crystal & space group & case & measured & method & calculated VBM–CBM gap [eV] \\
\hline
sodium bismuth sulfide & Fdd2, #43 & - & NaBiS2 (alloy, Fm-3m): band gap 1.4 eV (nanostructure, optical absorption) & r2SCAN & 1.53 \\
Sr$_{2}$VO$_{4}$I & Pbcm, #57 & start: r²SCAN & - & GW (G₀W₀@r²SCAN) & 5.53 \\
niobium molybdenum oxide NbMo$_{2}$O$_{3}$ & P4/mmm, #123 & - & - & PBEsol & 0.00 \\
LiCrGeO$_{4}$ & P4$_{1}$22, #91 & - & - & r²SCAN+U & 3.40 \\
BaNiC2 & P4/nmm & - & - & r2SCAN & 0.28 \\
lithium metazirconate & C2/m, #12 & - & Li2ZrO3 (C2/c): smallest direct gap 5.5 eV (powder, UV-vis diffuse reflectance) & r2SCAN & 4.72 \\
lanthanum palladium oxide La$_{2}$Pd$_{2}$O$_{5}$ & P4$_{2}$/m, #84 & - & - & HSE06 & 2.86 \\
cesium lead tungsten oxide Cs$_{2}$PbW$_{3}$O$_{12}$ & P$\bar{3}$c1, #165 & - & - & HSE06 & 3.56 \\
magnesium cadmium sulfide MgCd$_{3}$S$_{4}$ & Pmn2$_{1}$, #31 & start: r²SCAN & - & GW (G₀W₀@r²SCAN) & 3.20 \\
yttrium scandium sulfide Y$_{3}$ScS$_{6}$ & Ia$\bar{3}$, #206 & - & - & DD-RSH-CAM with spin-orbit coupling & 3.50 \\
Sr-Ca-Rh-Pd compound Sr$_{3}$Ca$_{3}$RhPd$_{2}$ & P$\bar{6}$2m, #189 & - & - & r2SCAN & 0.00 \\
K6PdI4 & R-3c & - & - & r²SCAN+rVV10 & 1.48 \\
sodium manganese vanadium chloride Na$_{18}$MnV$_{5}$Cl$_{36}$ & P$\bar{1}$, #2 & - & - & HSE06 & 1.99 \\
IrN$_{3}$F$_{2}$ & Fdd2, #43 & - & - & HSE06 & 2.67 \\
copper indium gallium sulfide Cu$_{2}$InGaS$_{4}$ & I$\bar{4}$, #82 & - & - & HSE06 & 1.71 \\
Zn$_{2}$AlO$_{3}$F & P4$_{1}$, #76 & - & - & HSE06 & 4.13 \\
Al38VN39 & P31m & - & - & r2SCAN & 1.48 \\
Ga$_{2}$Sb$_{4}$O$_{9}$ & P2$_{1}$, #4 & - & - & r²SCAN+rVV10 & 2.14 \\
sulphur dioxide & Aea2, #41 & - & - & r²SCAN+rVV10 & 2.81 \\
NaInSi$_{2}$O$_{6}$ pyroxene & - & no spin & - & r2SCAN & 4.49 \\
thallium vanadium oxide TlV$_{3}$O$_{9}$ & C2/c, #15 & - & - & HSE06 & 3.68 \\
Cu$_{2}$HgSiTe$_{2}$S$_{2}$ & C2, #5 & - & - & HSE06 & 1.01 \\
nickel chromium oxide NiCrO$_{2}$ & P2$_{1}$/m, #11 & - & - & r2SCAN & 0.08 \\
Ca3Sc4O9 & Amm2 & - & - & r2SCAN & 3.31 \\